Computed values

1. Cr2Os7C (P-6m2): DFT-r2SCAN magnetic moment per atom 0.00 μB per atom
2. monoclinic NaYVWO$_6$ (P2$_1$, No. 4): r2SCAN+U magnetic moment per atom 0.00 μB per atom
3. monoclinic ScGaS$_3$ (Cc, No. 9): DFT-r2SCAN magnetic moment per atom 0.00 μB per atom
4. orthorhombic Li$_3$TlF$_6$ (Pna2$_1$, No. 33): r2SCAN+rVV10 magnetic moment per atom 0.00 μB per atom
5. tetragonal CuHgZnGaTe$_4$ (I$\bar{4}$, No. 82): DFT-r2SCAN magnetic moment per atom 0.00 μB per atom
6. orthorhombic Sr$_3$Cr$_2$O$_5$ (Immm, No. 71): DFT-r2SCAN magnetic moment per atom 0.00 μB per atom
7. rhombohedral GdBO$_3$ (R$\bar{3}$c, No. 167): DFT-r2SCAN magnetic moment per atom 0.00 μB per atom [expt.: GdBO3 (C2/c): saturation moment per atom = 1.32 μB (powder, 2 K, magnetisation saturated in 9 T)]
8. L12 TiIr$_3$ (Pm$\bar{3}$m, No. 221): DFT-r2SCAN magnetic moment per atom 0.00 μB per atom
9. rhombohedral WTe$_3$O$_{12}$ (R$\bar{3}$, No. 148): DFT-r2SCAN magnetic moment per atom 0.00 μB per atom
10. TlSe-type InGaSe$_2$ (I4/mcm, No. 140): DFT-r2SCAN magnetic moment per atom 0.00 μB per atom
11. MnAu7 (Fm-3m): DFT-r2SCAN magnetic moment per atom 0.00 μB per atom
12. tetragonal Ta$_6$Nb$_4$O$_7$ (I4/mmm, No. 139): DFT-r2SCAN magnetic moment per atom 0.00 μB per atom
13. trigonal Mg$_3$B$_4$O (P$\bar{3}$m1, No. 164): DFT-r2SCAN magnetic moment per atom 0.00 μB per atom
14. hexagonal V$_3$AlB$_8$ (P$\bar{6}$m2, No. 187): DFT-r2SCAN magnetic moment per atom 0.00 μB per atom
15. NaAsP2S6 (P21): DFT-r2SCAN magnetic moment per atom 0.00 μB per atom
16. monoclinic Tl$_4$MgNb$_2$O$_8$ (C2/m, No. 12): DFT-HSE06 magnetic moment per atom 0.00 μB per atom